First-principles data

InAl5As3P3 (space group P3m1), -2% biaxial strain in the (0001) plane; PET-OMAD-S (machine-learned potential) (remark: without LO-TO splitting); maximum zone-center phonon frequency (no LO-TO splitting) 451 cm^-1
Pb5Ge4Si3 (space group P3m1); PET-OMat-S (machine-learned potential) (remark: without LO-TO splitting); maximum zone-center phonon frequency (no LO-TO splitting) 345 cm^-1
ZnBeSe2 (space group I-42d); r2SCAN+D3(BJ) (remark: without LO-TO splitting); maximum zone-center phonon frequency (no LO-TO splitting) 525 cm^-1
α-B, (0001)-plane biaxial strain: +1.2%; PBEsol (remark: without LO-TO splitting); maximum zone-center phonon frequency (no LO-TO splitting) 1166 cm^-1
InAl2SbAs2 (space group P3m1); PET-OMAD-S (machine-learned potential) (remark: without LO-TO splitting); maximum zone-center phonon frequency (no LO-TO splitting) 351 cm^-1
K4ZnSb2 (space group R-3m), +2% biaxial strain in the (10-10) plane; r2SCAN (remark: without LO-TO splitting); maximum zone-center phonon frequency (no LO-TO splitting) 277 cm^-1
Cs2PtI2Br2 (space group Pmm2); SevenNet-0 (machine-learned potential) (remark: without LO-TO splitting); maximum zone-center phonon frequency (no LO-TO splitting) 195 cm^-1
GeSnSSe (space group Cm); PBEsol (remark: without LO-TO splitting); maximum zone-center phonon frequency (no LO-TO splitting) 277 cm^-1
AgHg2BSe4 (space group I-4); PBEsol (remark: without LO-TO splitting); maximum zone-center phonon frequency (no LO-TO splitting) 541 cm^-1
ferroelectric orthorhombic HfO2, (001)-plane biaxial strain: -1%; PBEsol (remark: without LO-TO splitting); maximum zone-center phonon frequency (no LO-TO splitting) 741 cm^-1; vs measured: unstrained HfO2 (P21/c): highest zone-centre phonon = 773 cm⁻¹ (Raman scattering)
BaSi2 (space group P6/mmm), +1% [11-20] uniaxial strain, lateral dimensions fixed; r2SCAN (remark: without LO-TO splitting); maximum zone-center phonon frequency (no LO-TO splitting) 417 cm^-1; vs measured: BaSi2 (orthorhombic, Pnma): highest zone-centre phonon = 486 cm⁻¹ (film, Raman microscopy)
ScAgGa (space group P-6m2); r2SCAN (remark: without LO-TO splitting); maximum zone-center phonon frequency (no LO-TO splitting) 211 cm^-1
Ti2Hf3CN4 (space group P-6m2); PET-OMat-S (machine-learned potential) (remark: without LO-TO splitting); maximum zone-center phonon frequency (no LO-TO splitting) 605 cm^-1
Ge3Si6C (space group Cm), +3% uniaxial strain along [001], other dimensions held; MACE-MPA-0 (machine-learned potential) (remark: without LO-TO splitting); maximum zone-center phonon frequency (no LO-TO splitting) 447 cm^-1
MgHfIr2 (space group Fm-3m); HSE06 (remark: without LO-TO splitting); maximum zone-center phonon frequency (no LO-TO splitting) 315 cm^-1
ordered Cs0.5Rb0.5LaO2 (space group P-6m2), (0001)-plane biaxial strain: -1.5%; r2SCAN+D3(BJ) (remark: without LO-TO splitting); maximum zone-center phonon frequency (no LO-TO splitting) 453 cm^-1
C4O6 (space group P21/c); HSE06+D3(BJ) (remark: without LO-TO splitting); maximum zone-center phonon frequency (no LO-TO splitting) 1965 cm^-1
Sr2ZnO3 (space group Pnma), +2% biaxial strain in (100), no Poisson relaxation; r2SCAN (remark: without LO-TO splitting); maximum zone-center phonon frequency (no LO-TO splitting) 520 cm^-1
SrAcGaO4 (space group I4mm); SevenNet-0+D3(BJ) (machine-learned potential) (remark: without LO-TO splitting); maximum zone-center phonon frequency (no LO-TO splitting) 607 cm^-1
MgZrIrIn (space group F-43m); r2SCAN (remark: without LO-TO splitting); maximum zone-center phonon frequency (no LO-TO splitting) 293 cm^-1
hexagonal YSi2, uniaxial strain ∥ [1-100]: +3.6%; HISS (remark: without LO-TO splitting); maximum zone-center phonon frequency (no LO-TO splitting) 488 cm^-1
CoCN2 (space group P63/mmc); PBEsol (remark: without LO-TO splitting); maximum zone-center phonon frequency (no LO-TO splitting) 1935 cm^-1
Ga3Al2N4P (space group R3m), +1% biaxial strain in (10-10), no Poisson relaxation; r2SCAN (remark: without LO-TO splitting); maximum zone-center phonon frequency (no LO-TO splitting) 736 cm^-1
ordered YIn1.5Ga1.5N4 (space group P3m1); r2SCAN (remark: without LO-TO splitting); maximum zone-center phonon frequency (no LO-TO splitting) 720 cm^-1